We ran DFT (PBEsol) on the (010) surface plane of yttrium niobate (YNbO4) in P2/c, no. 13 (10.8 Å thick film) and found that its theoretical direct band gap is 3.305 eV. Experiment gives bulk YNbO4 (C2/c) a band gap of 4.1 eV (powder, absorption edge and luminescence excitation).

We ran DFT-LDA on a (11-20)-oriented AlBi2TiO6 surface in R-3, no. 148 (11.1 Å thick film) and found that its theoretical direct band gap is 0.989 eV.

We ran DFT (PBEsol) on the (11-20) surface of PbSb2O6 in P-31m (10.8 Å film) and found that its theoretical direct band gap is 2.236 eV.

We ran HSE06@PBE on the (010) surface of Mg3Zn2O5 in Immm (4.2 Å film) and found that its theoretical direct band gap is 4.043 eV.

When the (001) surface of Al4GeO8 in C2/m (22.7 Å film) is calculated with PBE0@PBE, the theoretical direct band gap is 4.681 eV.

We ran PBE0@PBE on a freestanding sheet of antimony selenide (Sb2Se3) in Pnma, no. 62 (thickness of 2 layers) and found that its theoretical direct band gap is 1.972 eV. Experiment gives bulk Sb2Se3 (orthorhombic, Pnma) a smallest direct gap of 1.17 eV (298 K).

We ran hybrid DFT (HSE06) on the (110) surface of rock-salt BaS in Fm-3m (11.2 Å film) and found that its theoretical direct band gap is 2.507 eV. Experimentally, bulk BaS (NaCl structure, Fm-3m) has a smallest direct gap of 3.94 eV (2 K, at X).

We ran PBE0@PBE on the (110) surface of rock-salt RbBr in Fm-3m (9.7 Å film) and found that its theoretical direct band gap is 5.700 eV. In experiments on bulk RbBr (Fm-3m), the optical gap is 6.6 eV (lowest absorption peak).

We ran HSE06@PBE on a (100)-oriented Ge2Si surface in Imma, no. 74 (slab thickness 5.9 Å, H-passivated) and found that its theoretical direct band gap is 2.182 eV.

When the (11-20) surface of Cd2HgSeTe2 in P3m1 (9.0 Å film) is calculated with hybrid DFT (HSE06), the theoretical direct band gap is 1.758 eV.

We ran hybrid DFT (HSE06) on a (11-20)-oriented 2H-aluminum phosphide surface (11.7 Å thick film) and found that its theoretical direct band gap is 2.603 eV. As measured, bulk AlP (zincblende, F-43m) has a smallest direct gap of 3.62 eV (298 K).

When rhombohedral BiI3 in R-3 is calculated with hybrid DFT (HSE06), the theoretical direct band gap is 3.036 eV. When it is measured, the smallest direct gap is 1.96 eV (single crystal, spectroscopic ellipsometry).

We ran HSE06@PBE on PtSnS4 in P2/m, no. 10 and found that its theoretical direct band gap is 1.697 eV.

We ran DFT (r2SCAN) on a (10-10)-oriented 4H-zinc sulfide surface (16.7 Å thick film) and found that its theoretical direct band gap is 2.278 eV. Experimentally, bulk ZnS (4H, P63mc) has a band gap of 3.85 eV.

We ran HSE06@PBE on a (001) film of LiBr (about 14 Å thick, with Ag for the outermost Li) and found that its theoretical direct band gap is 4.298 eV.

When a (010)-oriented AlSc4N5 surface in Immm, no. 71 (8.9 Å thick film) is calculated with DFT (PBEsol), the theoretical direct band gap is 0.251 eV.

When a (010)-oriented Al2GaInP4 surface in Cm, no. 8 (6.0 Å thick film) is calculated with DFT (PBE), the theoretical direct band gap is 0.607 eV.

We ran PBE+D3(BJ)+SOC on copper(I) iodide (CuI) in P3m1, no. 156 and found that its theoretical direct band gap is 1.678 eV. In experiments on CuI (F-43m), the band gap is 3.1 eV (approximate value).

When a (100)-oriented AlB2N3 surface in I-4m2, no. 119 (4.1 Å thick film) is calculated with DFT (PBEsol) (remark: doubtful: the gap is so narrow that the bands may be crossed or inverted), the theoretical direct band gap is 0.027 eV.

When the (110) surface plane of hafnium disulfide (HfS2) in I-42d, no. 122 (5.8 Å thick film) is calculated with DFT (r2SCAN) (remark: doubtful: the cells may differ in a second way, such as a distortion that only some of them made, so their differences needn't come from the stated change), the theoretical direct band gap is 2.205 eV.

We ran DFT-LDA on the (11-20) surface of Ga3AlPAs3 in R3m (6.0 Å film) and found that its theoretical direct band gap is 0.439 eV.

We ran HSE06@PBE on potassium hexafluoroarsenate (KAsF6) in R-3, no. 148 and found that its theoretical direct band gap is 7.994 eV.

When the (110) surface of 3C-SiC in F-43m (10.8 Å film, hydrogen-capped) is calculated with GLLB-SC, the theoretical direct band gap is 3.260 eV. Measurements on bulk SiC (3C, F-43m) find a smallest direct gap of 5.8 eV (X5v-X1c critical point transition, assigned with band calculation, reflectivity).

When a (001)-oriented cotunnite-type barium hydride surface (3.9 Å thick film) is calculated with HSEsol, the theoretical direct band gap is 3.451 eV.